Computed values

Ba4P2FCl (C2/m), +1% biaxial strain in the (010) plane, other dimensions held by HSE06@PBE → computed band gap 1.81 eV
LaBiAl2O6 (I-42m), +1.5% biaxial strain in the (001) plane by PBE+D3 → computed band gap 2.55 eV
AuCs3Se (P63/mmc) by r2SCAN → computed band gap 2.06 eV
ordered W0.5Mo0.5O2 (P-6m2), -3% biaxial strain in the (0001) plane by HSE06@PBE → computed band gap 2.02 eV
Al2ZnO4 spinel, +0.75% uniaxial strain along [111] by HSE06@PBE → computed band gap 5.85 eV
ordered Sn0.5Ge0.5O2 (P21/c), -1.6% biaxial strain in the (001) plane by HSE06@PBE → computed band gap 2.88 eV
CrBe2 (P63/mmc), -2.4% biaxial strain in the (10-10) plane, other dimensions held by PBEsol (remark: doubtful) → computed band gap 0.00 eV
Li2TiTeO6 (R3), on the lattice of Li2ZrTeO6 by HSE06 → computed band gap 3.57 eV [expt.: unstrained Li2TiTeO6 (Pnn2): band gap = 3.67 eV]
SnZnSc2O6 (P-6m2), at 8 GPa by GW (G0W0@PBE) → computed band gap 1.72 eV
Mo7Ti (P2/m), +5.4% shear strain between [100] and [010] by r2SCAN → computed band gap 0.00 eV
BeZrSi (P63/mmc), +0.75% biaxial strain in the (10-10) plane by HSE06 → computed band gap 0.00 eV
GeS (P63mc), at 2 GPa by PBEsol → computed band gap 0.25 eV [expt.: GeS (phase not stated) at ambient pressure: band gap = 1.65 eV (direct)]
Re2TaS5Se, two-dimensional crystal, -1.2% uniaxial strain in its plane, at right angles to a shortest lattice vector by r2SCAN → computed band gap 0.00 eV
ordered Mg0.5Zn0.5O (Cmmm) by HSE06@PBE → computed band gap 3.87 eV [expt.: Mg0.5Zn0.5O (alloy, P63mc): band gap = 4.5 eV (film)]
Ge5SiN8 (Pm), -1% biaxial strain in the (100) plane by r2SCAN → computed band gap 3.08 eV
chalcopyrite AgGaSe2 (I-42d) by PBEsol → computed band gap 0.23 eV [expt.: band gap = 1.74 eV (chalcopyrite, direct)]
Al6ZnSiN8 (Pm), +1.5% biaxial strain in the (010) plane, other dimensions held by PBE+D3 → computed band gap 3.33 eV
ordered WS1.2Se0.8 (Cm), -2.4% biaxial strain in the (001) plane by PBE+D3(BJ) → computed band gap 0.81 eV
TaPb2ScO6 (Amm2), -2% biaxial strain in the (001) plane by PBEsol → computed band gap 2.76 eV
barium monoferrite (Fe2BaS4) (I4/m), +2% uniaxial strain along [100] by PBE → computed band gap 0.52 eV
ordered Sn0.5Si0.5O2 (Pmn21) by PBEsol+U → computed band gap 2.06 eV
MoSSe, two-dimensional crystal, +2.4% uniaxial strain along a shortest lattice vector by HSE06 → computed band gap 1.88 eV
Sc3AlN4 (C2/m), -2.4% biaxial strain in the (001) plane by HSE06 → computed band gap 1.21 eV
InBa2SbS5 (Cmc21), on the lattice of Ba2InSbSe5 by HSE06@PBE → computed band gap 1.74 eV